First-principles data

Within a search for surface states (r²SCAN), In2AlP3 [Cmc21] (remark: may differ on a face or cut of like energy) is found to have a calculated reach of empty surface states into the gap of 0.00 eV, a calculated reach of filled surface states into the gap of 0.00 eV and a calculated part of the gap that surface states fill of 0.00 eV.
TiAl₂Ge [I4/mmm, tetragonal] was studied in DFT-r2SCAN, where its formation energy equals -0.32 eV per atom.
Zn₂H₂O [I-4m2, tetragonal] was studied in DFT-r2SCAN, where its calculated least direct gap equals 3.01 eV.
Ta₉S₂ [I4/mmm, tetragonal] was studied in r²SCAN+rVV10, where its magnetic moment equals 0.00 μB per atom.
SmFe₂Si₂(116) surface [I4/mmm, tetragonal] (treated as non-magnetic) was studied in DFT-PBEsol, where its surface energy equals 2.09 J/m².
Within DFT-r2SCAN, Mg₄Ta₆Mo₆InGeC₉ [Cm, monoclinic] is found to have a formation energy of -0.38 eV per atom.
Within PBEsol ΔSCF, scaled to measurement, gadolinium orthothiophosphate [I4₁/acd, tetragonal] is found to have an estimated energy of Ce³⁺'s lowest 4f-5d absorption of 3.00 eV.
Fe₂Co₃Al [P-3m1, trigonal] was studied in DFT-r2SCAN, where its lead of parallel spins over the best other order equals 141 meV per magnetic atom.
Within r²SCAN+rVV10, LiMg₆InO₈ [I4/mmm, tetragonal] is found to have a magnetic moment of 0.00 μB per atom.
Within r²SCAN+rVV10, TiNi₈InGa₆ [P4/mmm, tetragonal] is found to have a volume of 12.4 Å³ per atom.
Within DFT-r2SCAN, CsTh₂TeSe₂ [P-3m1, trigonal] is found to have a bulk modulus of 48 GPa.
Co₂₁Al₂B₆(111) surface [Fm-3m, cubic] was studied in RPBE, where its surface energy equals 2.11 J/m².